BaSrZr2O6 (Amm2, #38), [001] axis strained uniaxially by -2.4% by SevenNet-0 (machine-learned potential) => ΔE vs. the undeformed cell 5.169 meV per atom, longitudinal stress in uniaxial tension (+) or compression (−) -4.464 GPa
GaAlSb2 (C2/m), +2% biaxial strain in the (001) plane by r²SCAN => mean in-plane stress σ∥ (positive = tensile) 2.491 GPa
ordered W0.5Mo0.5O3 (P4mm, #99), external pressure of 3 GPa by MACE-MPA-0 (machine-learned potential) (remark: without LO-TO splitting) => ω_max(Γ) 985 cm⁻¹
ordered Si0.5Ge0.5 (Pmna, #53) by Tersoff (force field) (remark: without LO-TO splitting) => ω_max(Γ) 518 cm⁻¹ [experiment: Si0.5Ge0.5 (diamond-type random alloy, Fd-3m): highest zone-centre phonon = 490 cm⁻¹ (film, 300 K, Raman scattering)]
orthorhombic perovskite sodium magnesium fluoride, (001) plane strained biaxially by +2.25% by GGA-PBEsol => ΔE vs. the undeformed cell 4.894 meV per atom, mean in-plane stress σ∥ (positive = tensile) 2.986 GPa
Ba3Ti2SnO9 (Cmm2, #35), [010] axis strained uniaxially by -1.2% by GGA-PBEsol => cell volume per atom 13.1 Å³ per atom
α-Bi2O3 (P21/c) by MACE-MPA-0 (machine-learned potential) => cell volume per atom 17.2 Å³ per atom [experiment: volume = 16.47 Å³/atom (diffraction)]
14H-silicon carbide, (10-10) plane strained biaxially by -0.75% by GFN1-xTB (tight binding) => theoretical Eg^dir 2.857 eV [experiment: unstrained SiC (3C, F-43m): smallest direct gap = 6.0 eV (298 K)]
BeHgZn2Te4 (C2, #5), (001) plane strained biaxially by +2.4% by GGA-PBEsol => electron effective mass m* 0.08 m₀
MoSSe (P-6m2, #187), [11-20] axis strained uniaxially by -0.5% by LDA => theoretical VBM–CBM gap 0.72 eV [experiment: MoSSe (Janus 1H monolayer, P3m1): optical gap = 1.75 eV (monolayer, 77 K, photoluminescence)]
GaB3P4 (P-43m, #215) by GGA-PBEsol => Hill-averaged shear modulus GH 112.4 GPa, Young's modulus E in the Hill approximation 265.7 GPa, C11 260.5 GPa, C12 78.56 GPa, C44 129.5 GPa
ordered Sn0.5Ge0.5O2 (P2_1/c, #14), (001) plane strained biaxially by -1% by HSE06@PBE => theoretical Eg^dir 2.966 eV
GaAlBP3 (P3m1, #156) by LDA (remark: doubtful: it includes the strain energy of another functional's geometry) => formation energy -0.25 eV per atom
potassium nickel trifluoride (P4/mmm, #123), external pressure of 1.5 GPa by GGA-PBEsol => magnetic moment 0.00 Bohr magnetons per atom
Nb2RuCu (P4/mmm), -2% uniaxial strain along [001] by r²SCAN => cell parameter a 3.033 angstrom, cell length c 6.694 angstrom, ρ 9.451 g/cm3, average nearest-neighbor distance 2.720 angstrom, distance from copper to the closest atom in its first coordination shell 2.720 angstrom, longest center-to-vertex distance in the Cu coordination polyhedron 3.033 angstrom
tin(IV) chloride (P2/c, #13) by LDA => cell volume per atom 24.2 Å³ per atom